Calculated properties

According to PET-OMat-S (machine-learned potential), monoclinic aluminum scandium indium nitride Al2Sc2InN5 (C2/m) has a volume of 10.6 Å³ per atom.
According to DFT (PBEsol), hexagonal tungsten triselenide (P6/mmm) has a volume of 31.8 Å³ per atom.
At the SevenNet-l3i5 (machine-learned potential) level, monoclinic hafnium(IV) silicate (Pc) shows a volume of 10.0 Å³ per atom. In experiments on HfSiO4 (I41/amd), the volume is 10.73 Å³/atom (diffraction).
At the MACE-MPA-0 (machine-learned potential) level, tetragonal sodium lanthanum titanate (I-42m) shows a volume of 11.8 Å³ per atom.
At the PBE+D3(BJ) level, alpha-quartz silicon(IV) oxide shows a volume of 12.6 Å³ per atom. Experimentally, it has a volume of 12.55 Å³/atom (diffraction).
According to DFT (PBE), MoSi2-type FeAl2 (I4/mmm) has a volume of 12.8 Å³ per atom.
At the PBE+D3(BJ) level, hexagonal WTaSe2Te2 (P-6m2) shows a volume of 22.5 Å³ per atom.
According to Stillinger-Weber (force field), monoclinic Zn8S2Se3Te3 (Pm) has a volume of 24.2 Å³ per atom.